DFT results

Li2 S6 U1 Zr2 (space group C2/m, #12)
functional: DFT-r2SCAN
average volume per atom: 20.7 Å3/atom

LiCaTa2O6F (space group Imma)
functional: DFT-r2SCAN
average volume per atom: 12.6 Å3/atom

NaCl-type ThGe
functional: DFT-r2SCAN
average volume per atom: 28.3 Å3/atom
measured: volume 27.72 Å³/atom (diffraction)

Au4 Bi1 Ga3 Sr2 (space group P-4m2, #115)
functional: DFT-r2SCAN
average volume per atom: 23.1 Å3/atom

Ca5 Fe1 O6 (space group C2/m, #12)
functional: r2SCAN+U
average volume per atom: 13.2 Å3/atom

Pd8Bi2As (space group C2/m)
functional: DFT-r2SCAN
average volume per atom: 17.1 Å3/atom

At1 Bi2 Gd1 O4 (space group P4/mmm, #123)
functional: DFT-r2SCAN
average volume per atom: 19.2 Å3/atom

C17H8Br2F4O2 (space group P-1, #2)
functional: r2SCAN+rVV10
average volume per atom: 11.3 Å3/atom